Calculated properties

Q: What does r2SCAN-L give for GaAl2S3 [C2/m]?
A: The hole mass (harmonic mean over directions) is 1.664 m_e.

Experimentally, Ge (Fd-3m) has a volume of 22.63 Å³/atom (diffraction).
Q: What does PBEsol give for hexagonal-diamond Ge?
A: The volume is 22.8 Å³ per atom.

Q: What does PBEsol give for Mg2SnY3 [P-3m1, trigonal] (+1.2% biaxial strain in the (0001) plane)?
A: The density of states within about 0.2 eV of the Fermi level is 0.749 states/eV per atom, the energy relative to the unstrained cell is 3.098 meV/atom and the mean in-plane stress, positive in tension is 1.592 GPa.

Q: What does LDA give for In2Se4Sn [R-3m, rhombohedral]?
A: The density of states within about 0.2 eV of the Fermi level is 0.101 states/eV per atom.